Simulation summary

Within HSE12s, germanium selenide (#194) is found to have a calculated energy band gap of 0.00 eV. In experiments on GeSe (orthorhombic, Pnma), the band gap is 1.16 eV.
GaAlS2Se(010) surface (#8) (9.3 Å film) was studied in HISS (remark: doubtful: the cells may differ in a second way, such as a distortion that only some of them made, so their differences needn't come from the stated change), where its calculated energy band gap equals 3.70 eV.
Within GGA-PBEsol, CuCdAlTe3 (Cm) is found to have a calculated energy band gap of 0.55 eV.
Within HSE06 hybrid DFT, CaRhSiN(100) surface (#129) (3.9 Å film) is found to have a calculated energy band gap of 0.32 eV.
Within TASK, wolframite-type magnesium molybdate(110) surface (3.6 Å film) is found to have a calculated energy band gap of 4.73 eV. Measurements on MgMoO4 (C2/m) find an optical gap of 4.97 eV (the energy at which the edge's Urbach tails converge, from 100 to 500 K, by optical absorption, on a single crystal).
Within HSE06 hybrid DFT, potassium orthovanadate(100) surface (#121) (8.3 Å film) is found to have a calculated energy band gap of 3.94 eV.
Within r2SCAN meta-GGA, LaAuIn(010) surface (#62) (9.6 Å film) (remark: doubtful: the gap is so narrow that the bands may be crossed or inverted) is found to have a calculated energy band gap of 0.06 eV.
Within HSE06 hybrid DFT, YIr3 (#12) is found to have a calculated energy band gap of 0.00 eV. When YIr3 (R-3m) is measured, the band gap is 0 eV (a metal, no gap).
The (10-10) surface of WCo4Al (P-3m1) (4.0 Å film) was studied in HSE06 hybrid DFT, where its calculated energy band gap equals 0.00 eV.
KCuC2 (P4/mmm) was studied in PBEsol0, where its calculated energy band gap equals 3.66 eV.
Ta2Nb2Ru(101) surface (#139) (9.4 Å film) was studied in HSE06 hybrid DFT, where its calculated energy band gap equals 0.00 eV.
Within HSE06 hybrid DFT, BaZnAl2 (#166) is found to have a calculated energy band gap of 0.00 eV.